Calculated properties

CaSnTeO6 (space group P312), +1% uniaxial strain along [1-100] / SG4 / harmonic average of the effective mass of holes over crystal directions 3.542 m₀ / strain-induced change in total energy 0.650 meV per atom / uniaxial stress (+ tensile, − compressive) 1.672 GPa
GeO₃Ti (space group P4mm, tetragonal), pressure: 12 GPa / AM05 (remark: doubtful) / me* 0.90 m₀
W3ZrS6Te2 (space group Imm2), -2% uniaxial strain along [001] / r2SCAN+D3(BJ) / D(E) averaged from about 0.4 eV below to about 0.4 eV above EF 0.389 states/eV per atom / strain-induced change in total energy 4.662 meV per atom / uniaxial stress (+ tensile, − compressive) -3.532 GPa
Ba₂BiLuO₆ (space group P4/mmm, tetragonal), P4/mmm ordering, 33% unlike pairs / AM05 (remark: doubtful: it includes the strain energy of another functional's geometry) / total energy with respect to the Fm3̄m-ordered phase 68.11 meV per atom
CuGeSc (space group P6₃/mmc, hexagonal) / PET-OMat-S (machine-learned potential) / frequency of the lowest Γ-point optical mode (negative values denote imaginary frequencies) -117.2 cm^-1
carbon dioxide (CO₂) (space group P4₂/mnm, tetragonal) / PBEsol+D3 (remark: without LO-TO splitting) / highest phonon wavenumber at q = 0 (without LO–TO splitting) 2332 cm^-1 [experiment: CO2 (alpha-CO2 (cubic), Pa-3): highest zone-centre phonon 2344 cm⁻¹ (film, 65 K, infrared transmission spectroscopy)]
RhSn2 (space group Cmce), +2% uniaxial strain along [100] / DFT-PBEsol (remark: doubtful: the average over energy may be far from the value at the Fermi level itself, and can even change the other way) / D(E) averaged from about 0.4 eV below to about 0.4 eV above EF 0.375 states/eV per atom
C₂₀H₁₆Br₂ (space group P1̄, triclinic), +1.6% (001) biaxial strain / vdW-DF3-opt2 / computed band-gap energy 3.3 eV
Hf₂N₅V₃ (space group P6̄m2, hexagonal), at the lattice parameters of Nb₂V₃N₅ / DFT-r2SCAN / D(E) averaged from about 0.2 eV below to about 0.2 eV above EF 0.374 states/eV per atom
Sn₂Ti (space group Fddd, orthorhombic), at the lattice parameters of MoSn₂ / DFT-PBEsol / D(E) averaged from about 0.4 eV below to about 0.4 eV above EF 0.740 states/eV per atom / G_Hill 44.19 GPa / Young's modulus E in the Hill approximation 116.7 GPa / isotropic Poisson ratio (VRH) 0.320 / longitudinal wave speed cL in a polycrystal 4.644 km s⁻¹ / isotropic aggregate VS 2.389 km s⁻¹
FeGe₂HfMn (space group I4̄m2, tetragonal) / DFT-PBEsol / compression modulus 169 GPa
CrCu₄SeTe₃ (space group Cm, monoclinic) / DFT-r2SCAN (remark: doubtful: it includes the strain energy of another functional's geometry) / ΔEf -0.2 eV per atom